Simulation summary

formula & symmetry & case & functional & remark & result & expt. \\
\hline
AlPt$_5$ & P$\bar{6}$2m & on the lattice of Pt5In & r2SCAN+D3(BJ) & - & theoretical electronic band gap 0.00 eV & - \\
MgCaAsI & R$\bar{3}$m & on the lattice of CaMgSbI & r2SCAN+D3(BJ) & without LO-TO splitting & maximum zone-center phonon frequency (no LO-TO splitting) 291 cm^-1 & - \\
CaBaPBr & R3m & - & WC+SOC & - & direction-averaged hole mass m$_h$ (harmonic mean) 0.805 mₑ & - \\
HfTeSe & C2/m & - & r2SCAN+D3(BJ) & doubtful: the gap is so narrow that the bands may be crossed or inverted & theoretical E$_g$ (direct) 0.330 eV & - \\
CuTi$_2$Ge & P4/mmm & -0.5% biaxial strain in the (001) plane & PET-OMat-S (machine-learned potential) & - & mean atomic volume 14.8 A^3/atom & - \\
CsRbTlInTe2 & Pm & - & PET-OMat-S (machine-learned potential) & - & mean atomic volume 46.0 A^3/atom & - \\
AlGeO$_3$ & P$\bar{3}$1m & - & optPBE-vdW & - & Debye temperature from elastic wave velocities 588.8 K & - \\
LuCuO2 & P63/mmc & -1% biaxial strain in the (10-10) plane & r²SCAN & without LO-TO splitting & maximum zone-center phonon frequency (no LO-TO splitting) 763 cm^-1 & - \\
NbK$_3$O$_4$ & Imm2 & - & r²SCAN & - & E$_f$ -2.30 eV/atom & - \\
V$_2$ZrN$_3$ & P4/mmm & - & PET-OMat-S (machine-learned potential) & - & mean atomic volume 10.1 A^3/atom & - \\
Ni$_2$FeMgC & P4/mmm & - & MACE-MPA-0 (machine-learned potential) & - & E$_f$ -0.09 eV/atom & - \\
CuTi$_3$ & Pm$\bar{3}$n & - & MS2 & - & electronic DOS in a window of about ±0.2 eV centered on the Fermi energy 1.181 states/eV per atom & - \\
Ga$_2$In$_2$AsSb$_3$ & Pmm2 & +2% biaxial strain in the (100) plane & r²SCAN & - & lowest zone-center optical phonon frequency (negative if imaginary) 42.24 cm^-1 & - \\
Ga$_2$Sb & P6$_3$/mmc & +2.4% uniaxial strain along [0001] & LDA & - & theoretical electronic band gap 0.00 eV & - \\
AgCu$_3$ScMg & R3m & - & HSE & - & electronic DOS in a window of about ±0.4 eV centered on the Fermi energy 0.415 states/eV per atom; Hill-averaged shear modulus G$_H$ 47.78 GPa; isotropic Young's modulus in the Voigt–Reuss–Hill (VRH) scheme 122.3 GPa; highest Γ-point phonon frequency of the simulation cell 273.4 cm^-1; energy relative to the composition-weighted average of MgScCu$_4$ and MgScAg$_4$ in their F$\bar{4}$3m forms 18.64 meV per atom; polycrystalline Poisson's ratio ν (Hill average) 0.279 & - \\
CdCN$_2$ & I$\bar{4}$2d & +0.75% biaxial strain in the (100) plane & GGA-PBEsol & - & mean atomic volume 16.6 A^3/atom & unstrained CdCN2 (R-3m): volume 13.10 Å³/atom (diffraction) \\
MgInCl3 & Pm-3m & - & DSH & - & theoretical electronic band gap 5.22 eV & - \\
RhKS$_2$ & P$\bar{3}$m1 & - & r²SCAN & - & CBM effective mass 0.46 mₑ & - \\
Al$_8$Pt$_3$Cu & Pm$\bar{3}$m & - & HSE & - & K$_0$ 125 GPa & - \\
GaHg$_3$Sr & I4mm & +1.5% uniaxial strain along [100], other dimensions held & r²SCAN & without LO-TO splitting & maximum zone-center phonon frequency (no LO-TO splitting) 167 cm^-1 & - \\
PdTa$_2$ & I4/mmm & - & optB86b-vdW & doubtful: the cell is unstable against strain in DFT & elastic constant C$_{11}$ 326.8 GPa; elastic constant C$_{12}$ 147.4 GPa; elastic constant C$_{13}$ 156.2 GPa; elastic constant C$_{33}$ 346.9 GPa; elastic constant C$_{44}$ 68.11 GPa & - \\
Al$_2$TeSe$_4$ & I4/m & -1% biaxial strain in the (001) plane & HSE & - & theoretical electronic band gap 2.24 eV & - \\
W$_2$Zr$_3$ & I4/mmm & - & AM05 & doubtful: it includes the strain energy of another functional's geometry & E$_f$ 0.21 eV/atom & - \\
LiIr$_3$ & P4/mmm & - & v2-sregTM & - & average Fermi velocity 4.679 10⁵ m/s & - \\
AlInN$_2$ & P3m1 & - & DSH & - & theoretical electronic band gap 1.92 eV & Al0.5In0.5N (alloy, wurtzite, P63mc): optical gap 2.56 eV (film, sputtered on sapphire, degenerate n-type 10^20-10^21 cm-3, Burstein-Moss shifted) \\
Pb$_3$CdS$_3$Se & R3m & - & r²SCAN & - & lowest zone-center optical phonon frequency (negative if imaginary) 37.45 cm^-1 & - \\
MoS3 & Pnma & - & r2SCAN+rVV10 & without LO-TO splitting & maximum zone-center phonon frequency (no LO-TO splitting) 555 cm^-1 & - \\
WC-type MoP & - & +1.5% shear strain between [0001] and [11-20] & GGA-PBEsol & - & theoretical electronic band gap 0.00 eV & unstrained MoP (P-6m2): band gap 0 eV (a metal, no gap) \\
SnCdSr & P6$_3$mc & - & WC & without LO-TO splitting & maximum zone-center phonon frequency (no LO-TO splitting) 156 cm^-1 & - \\
ZrSrGe$_2$O$_7$ & C2 & - & vdW-DF3-opt2 & - & mean atomic volume 14.0 A^3/atom & - \\
LiVTe2 & P63/mmc & +2% biaxial strain in the (0001) plane & r²SCAN & without LO-TO splitting & maximum zone-center phonon frequency (no LO-TO splitting) 320 cm^-1 & - \\
FeSi & Pm-3m & -1% biaxial strain in the (110) plane & HSE12s & - & mean atomic volume 9.7 A^3/atom & - \\